When the (010) surface of Cd3SSeTe (space group Imm2) (11.1 Å film) is calculated with GGA-PBEsol, the E_vac − E_VBM is 5.44 eV.

When TiTaGe2Si2 (space group C2, No. 5) is calculated with PET-OMAD-S (machine-learned potential), the formation energy from the elements is -0.51 eV per atom.

When the (10-10) surface of α-gallium(III) nitride (8.4 Å slab) is calculated with HSE06@PBE, the calculated band gap is 2.65 eV. Experimentally, bulk GaN (wurtzite, P63mc) has a band gap of 3.5 eV.

When the (101) surface of BeTa2 (space group I4/mcm, No. 140) (9.4 Å slab) is calculated with vdW-DF-C09, the DOS within ~0.2 eV of EF is 0.792 states/eV per atom.

We ran r²SCAN on Mg2CdZnTeSO2 (space group Pm) and found that its formation energy from the elements is -1.44 eV per atom.

When the (001) surface of rock-salt ScC (space group Fm-3m) (13.9 Å film) is calculated with r²SCAN, the electron work function is 4.45 eV.

We ran GGA-PBE on a N atom occupying an O lattice site in wurtzite zinc(II) oxide (space group P63mc, No. 186) (1 in every 18 substituted) and found that its cell spin magnetic moment is 0.997 μB and its max. atomic spin moment ms is 0.292 μB.

When W2Mo5 (space group C2/m, No. 12) is calculated with PET-OMAD-S (machine-learned potential) (remark: without LO-TO splitting), the highest Γ-point phonon frequency is 243 cm^-1.

We ran r²SCAN+D3(BJ) on an ultrathin sheet of Al2SeS (space group R3m, No. 160) (layer count 4) (remark: doubtful) and found that its E_vac − E_VBM is 5.88 eV.

When a B atom occupying a Ge lattice site (site 2 of 2) in germanium oxide (space group Cmmm, No. 65) (12.5% B-doped, under +0.75% (110) epitaxial strain) is calculated with GGA-PBE (remark: doubtful: the moment doesn't fit the electron count, so bands are partly filled on this k-mesh), the cell spin magnetic moment is 0.655 μB and the max. atomic spin moment ms is 0.152 μB.

When face-centered cubic metallic rhodium is calculated with GGA-PBE, the average volume per atom is 14.0 A^3/atom. Experiment gives it a volume of 13.75 Å³/atom (diffraction).

We ran DFT-LDA on Sr substituting for Y in YNi5 (space group P6/mmm) (1 in 6) (remark: doubtful: it includes the strain energy of another functional's geometry) and found that its substitutional energy is 2.27 eV.

When Ca4As2Se (space group P-6m2, No. 187) is calculated with GGA-PBE (remark: doubtful), the CBM effective mass is 0.19 m₀.

We ran PBEsol0 on MnCdV2O7 (space group C2) and found that its max. atomic spin moment ms is 4.126 μB.

When a Sb atom occupying a Ge lattice site in SiGeO4 (space group Cmmm, No. 65) (1 in every 4 substituted) is calculated with GGA-PBE, the unit-cell edge length a is 6.212 Å, the b-axis lattice constant is 6.340 Å, the lattice parameter c is 2.865 Å, the average distance from the dopant site to its 6 nearest neighbors is 2.057 Å and the volumetric strain based on volume per atom is 6.059 %.

When the (0001) surface of ScAu3 (space group P63/mmc, No. 194) (9.6 Å slab) is calculated with DFT-LDA (remark: doubtful), the DOS within ~0.2 eV of EF is 0.677 states/eV per atom.

When the (100) surface of CdZn2Te3 (space group I-4m2, No. 119) (6.6 Å slab) is calculated with GGA-PBE, the electron affinity (EA) is 3.60 eV.

We ran GGA-PBE on a neutral missing Ga atom (next to 1 As, 2 P and 1 Sb) in Ga6PAs3Sb2 (space group P1, No. 1) (24-atom supercell, referenced to the pure elements) (remark: doubtful) and found that its E_f is 2.61 eV.

When Si5GeSn4 (space group Cm) is calculated with GGA-PBE, the formation energy from the elements is 0.13 eV per atom.

When an ultrathin sheet of Ge2SbScSe5 (space group P3m1, No. 156) (layer number N = 1) is calculated with rev-vdW-DF2 (remark: doubtful), the electron affinity (EA) is 4.34 eV.

We ran GGA-PBEsol on the (11-20) surface of O2-lithium cobaltate (7.0 Å slab) and found that its electron work function is 4.44 eV. Experimentally, LiCoO2 (R-3m) has a work function of 4.36 eV (p-type).

We ran r²SCAN+D4 on a neutral missing Ba atom (20-fold site) in orthorhombic dibarium silicate (28-atom supercell, referenced to the pure elements) and found that its E_f is 9.36 eV.

When the (110) surface of AgCuIn4 (space group Cmme, No. 67) (7.0 Å slab) is calculated with optB88-vdW, the electron work function is 4.27 eV.

When a neutral Al vacancy (site 2 of 2) in Sc5Al3N8 (space group C2/m) (32-atom cell) is calculated with HSE (remark: doubtful: the moment doesn't fit the electron count, so bands are partly filled on this k-mesh), the calculated largest gap near EF is 0.991 eV, the calculated energy gap between occupied and unoccupied states is 0.000 eV, the cell spin magnetic moment is 2 μB and the max. atomic spin moment ms is 0.295 μB.